First-principles data

Crystal; Space group; System; Method; Remark; Average volume per atom [Å3/atom]; observed
LaZrC2; R-3m; -; SevenNet-l3i5 (machine-learned potential); -; 16.2; -
trigonal PdRu6Sn4; P3m1; at 3 GPa; vdW-DF2; doubtful; 18.4; -
rhombohedral MgLuPd4In2; R-3m; -; r²SCAN; -; 17.6; -
monoclinic TaNbO5; Pm; +0.8% biaxial strain in the (001) plane; PBEsol; -; 13.9; -
trigonal Pb5CdSe3Te3; P3m1; -4.5% biaxial strain in the (11-20) plane; r²SCAN; -; 29.6; -
tetragonal W2Pt4CuNi; P4/nmm; -; r²SCAN; -; 14.2; -
cubic NbPd7; Fm-3m; at 3 GPa; HSE06; -; 14.8; -
rhombohedral MgCo2BiO6; R3; -; r²SCAN; -; 10.1; -
face-centered cubic argon; -; -; r2SCAN+rVV10; -; 34.1; -
trigonal Sr5PbS6; P-31m; -; LDA; -; 26.3; -
trigonal carborundum (SiC); P3m1; -; r²SCAN; -; 10.3; SiC (R3m): volume = 10.36 Å³/atom (diffraction)
tetragonal CrAu2; I4/mmm; -; PBEsol; -; 16.2; -
tetragonal Ca3CuN2O; P4/mmm; +3% uniaxial strain along [001]; LDA; -; 14.4; -
rhombohedral Pb4CdSe5; R-3m; -; PET-MAD-S 1.6 (machine-learned potential); -; 28.1; -
cubic TaRuNi4; F-43m; -; SevenNet-0 (machine-learned potential); -; 12.3; -
rhombohedral Pt3O8; R-3; -1% biaxial strain in the (0001) plane; PBEsol; -; 10.4; -
MgZn3Se4; C2/m; -; PBEsol; -; 19.0; -
triclinic C26H12Se8; P-1; -; rVV10; -; 13.6; -
hexagonal tricobalt nitride; -; no spin; PBEsol; -; 9.1; -
monoclinic NbVB2; P21/m; P21/m order with 60% unlike pairs; r²SCAN; -; 10.3; -
rhombohedral rhenium(VI) fluoride (ReF6); R-3; -; r2SCAN+D3(BJ); -; 14.0; -
trigonal Co2CuAl3; P3m1; -; EAM (force field); -; 14.0; -
HgTa2O6; P42/mnm; +1.5% biaxial strain in the (001) plane; HSE06; -; 12.9; -
monoclinic yttrium selenide fluoride (YSeF); C2/m; -; rev-vdW-DF2; -; 21.1; YSeF (Pnma): volume = 21.28 Å³/atom (diffraction)
Ta2SnO6; C2/c; -4.5% biaxial strain in the (010) plane; HSE06; -; 12.3; unstrained Ta2SnO6 (Cc): volume = 12.85 Å³/atom (diffraction)
Sc4Tl4Te7Se; R3m; -; PET-OMAD-S (machine-learned potential); -; 29.6; -
orthorhombic SnGe11; C222; -1.5% biaxial strain in the (010) plane; GFN1-xTB (tight binding); -; 24.5; -
rhombohedral MoCo3Si4; R3; -; MS-PBEl; -; 11.8; -
rhombohedral FeCo5Pd; R3m; -1.6% uniaxial strain along [11-20]; PBEsol; -; 11.2; -
trigonal Li3AgLu4Te8; P-3m1; -; PBEsol; -; 26.4; -
cubic Pt7Ni; Fm-3m; -2% uniaxial strain along [111]; HSEsol; doubtful; 14.4; -
orthorhombic Li2GeSe3; Imm2; -; r²SCAN; -; 23.5; -